Simulation summary

Within r2SCAN+rVV10, Tl₂PbHfS₄ in C2/c is found to have a calculated band gap of 1.05 eV.
In experiments on GeI2 (P-3m1), the band gap is 2.59 eV (optical measurement). Within HSE06 hybrid DFT, CdI2-type GeI2 in P-3m1 is found to have a calculated band gap of 2.60 eV.
InTaSe₂ in P6̄m2 was studied in HSE06 hybrid DFT, where its calculated band gap equals 0.00 eV.
In experiments on BaTeO3 (P21/m), the band gap is 3.7 eV (powder, diffuse reflectance). BaTeO₃ in R3c was studied in HSE06 hybrid DFT, where its calculated band gap equals 4.58 eV.
Within r2SCAN meta-GGA, K2MoAs2 in R-3 (no spin) is found to have a calculated band gap of 0.00 eV.
NaTbW2O8 in P1 was studied in HSE06 hybrid DFT (remark: 4f levels left out), where its calculated band gap equals 5.04 eV.
Within r2SCAN meta-GGA, LiGa(TeO₃)₂ in P2₁/c is found to have a calculated band gap of 3.42 eV.
Within r2SCAN meta-GGA, ordered K₀.₂Na₀.₈Cl in I4/m is found to have a calculated band gap of 5.82 eV.